DFT results

Crystal, Space group, Case, lab value, Functional, Remark, Result
Mg2FeH6 (magnesium iron hydride), Fm-3m, under +2.25% shear between [110] and [001], unstrained Mg2FeH6 (Fm-3m): highest zone-centre phonon 1873 cm⁻¹ (Raman and inelastic neutron scattering), MACE-MPA-0 (machine-learned potential), without LO-TO splitting, highest optical phonon frequency at Γ 1911 cm-1
Mg2CuScS4, Fmm2, -, -, PET-OMAD-S (machine-learned potential), -, average volume per atom 21.4 Å³ per atom
CuBiTe3, Cmc2_1, -, -, vdW-DF3-opt2, doubtful: the gap is so narrow that the bands may be inverted, effective mass of electrons 0.30 m0
Rb2Li2ZrS4, C222, -, -, DFT-HSE06, -, effective mass of electrons 1.16 m0
D019 WCo3, P63/mmc, -, -, DFT-HSE06, doubtful, enthalpy of formation 0.32 eV/atom
Sc4SbS3, I4/mmm, with the lattice vectors of Sc4AsS3, -, DFT-r2SCAN, -, average nearest-neighbour interatomic distance 2.589 angstrom; mean Sb-site bond distance (CN = 6) 2.694 angstrom
Y6In3O2, I4/mmm, -, -, WC, -, density of states within about 0.4 eV of the Fermi energy 0.574 states/eV per atom
Pt5Al3, Cmmm, -, Pt5Al3 (Pbam): formation enthalpy -704 kJ/mol (quoted from the de Boer and Pretorius compilations), DFT-HSE06, -, enthalpy of formation -1.09 eV/atom